Calculated properties

DFT (PBEsol) predicts that Cd1 Mg3 S3 Te1 [P3m1, no. 156] has a bulk modulus B of 51 GPa.
DFT (PBEsol) gives N6 Nb3 Ta2 Zr1 [Cm, no. 8] (uniaxial [001] strain of +1.5%) an average DOS within approximately ±0.4 eV of the Fermi level of 0.278 states/eV per atom, an energy difference ΔE with respect to the unstrained lattice of 3.611 meV per atom and an applied uniaxial stress (σ > 0 for tension) of 7.088 GPa.
SevenNet-l3i5 (machine-learned potential) predicts that Co4 Ge3 Si1 [R3, no. 146] has a bulk modulus B of 165 GPa.
rev-vdW-DF2 gives In7 N8 Sc1 [C2/m, no. 12] (remark: doubtful: it includes the strain energy of another functional's geometry) an E_f of -0.09 eV/atom.
LAK gives Co1 In1 Ni1 [P3m1, no. 156] (remark: doubtful: it includes the strain energy of another functional's geometry) an E_f of 0.14 eV/atom.
DFT (PBEsol) gives Al2 In1 N5 Sc2 [R-3m, no. 166] (+4.5% isotropic strain within the (0001) plane) an out-of-plane strain normal to (0001) of -1.799 %.
MACE-MPA-0+D3(BJ) (machine-learned potential) gives CdSnO2 [P4/nmm] a volume of 16.0 Å³/atom.
DFT (PBE) predicts that Al2 La1 O6 Y1 [Imm2, no. 44] has a computed Eg (direct) of 4.226 eV.
SevenNet-l3i5 (machine-learned potential) predicts that germanium(IV) oxide [I41/amd, no. 141] has a volume of 10.9 Å³/atom. Experimentally, GeO2 (P42/mnm) has a volume of 9.23 Å³/atom (diffraction).
DFT (r2SCAN) predicts that Cu2 Mn1 Sn1 [Cmcm, no. 63] (-1.5% isotropic strain within the (100) plane) has a magnetic moment per atom of 0.98 Bohr magnetons per atom. As measured, unstrained Cu2 Mn1 Sn1 (L2_1, Fm-3m) has a saturation moment per atom of 1.03 μB.
AM05 predicts that L12 Cu3Ag [Pm-3m] (+1% biaxial strain in the (001) plane) has a volume of 12.7 Å³/atom.
DFT (PBEsol) predicts that Cu3 In7 Ni4 [P3m1, no. 156] (pressurized to 20 GPa) (remark: doubtful) has a crystallographic density Dx of 9.763 g/cm3, an average nearest-neighbor distance ⟨dNN⟩ of 2.536 Å, a minimum first-shell distance around In of 2.531 Å, a longest In–X distance (X = first-shell neighbor) of 3.191 Å and a relative volume change of -21.36 %.
LAK predicts that Ca1 Fe1 O6 Pb1 Ta1 [F-43m, no. 216] (pressurized to 12 GPa) has an average DOS within approximately ±0.2 eV of the Fermi level of 0.513 states/eV per atom, a spin polarisation of the electronic states near the Fermi level of -36.62 % and a max. atomic spin moment ms of 2.266 Bohr magnetons.
r2SCAN+rVV10 predicts that Re2 S1 Se7 W2 [Pm, no. 6] has an average DOS within approximately ±0.4 eV of the Fermi level of 0.364 states/eV per atom.
MACE-MPA-0 (machine-learned potential) gives As1 Na6 P1 Se8 [P-4, no. 81] (under biaxial strain of +1.5% in the (001) plane, other dimensions fixed) (remark: doubtful) an energy difference ΔE with respect to the unstrained lattice of 1.706 meV per atom and an average of the two in-plane principal stresses (tension taken as positive) of 0.687 GPa.
DFT (PBEsol) gives NdNaOS [P4/nmm] a max. atomic spin moment ms of 2.865 Bohr magnetons.
DFT-LDA gives a sheet of diarsenic triselenide (remark: without LO-TO splitting) a maximum zone-center phonon frequency (no LO-TO splitting) of 294 cm⁻¹.
DFT (PBEsol) predicts that Hf1 Ni2 O6 Ti1 [R3, no. 146] (+0.8% isotropic strain within the (0001) plane) has a max. atomic spin moment ms of 1.523 Bohr magnetons.
DFT-LDA gives a sheet of In3Ga5Se8 (-2% biaxial strain in its plane) a hole effective mass mh* harmonically averaged over directions of 1.604 m_e, an energy difference ΔE with respect to the unstrained lattice of 7.639 meV per atom and a mean in-plane stress (σxx + σyy)/2 (negative in compression) of -1.952 N/m.
mBJ gives Al1 Ga2 In1 Sb4 [Cm, no. 8] a CBM effective mass of 0.06 m_e.
PBE+U gives K3CrF7 [P4/mbm] an E_f of -2.96 eV/atom.
DFT (PBE) predicts that tin monophosphide [I4mm, no. 107] (under biaxial strain of -3% in the (001) plane, other dimensions fixed) has a minimum optical phonon frequency ω_min at the Γ point (imaginary modes negative) of 237.7 cm⁻¹.
DFT (PBE) predicts that Al4 As1 P3 [P-4m2, no. 115] (+1.5% isotropic strain within the (001) plane) has a low-frequency dielectric constant of 10.9.
revPBE+SOC gives Al4 Ba1 [I4/mmm, no. 139] (uniaxial [001] strain of -1.5%) an average DOS within approximately ±0.2 eV of the Fermi level of 0.298 states/eV per atom.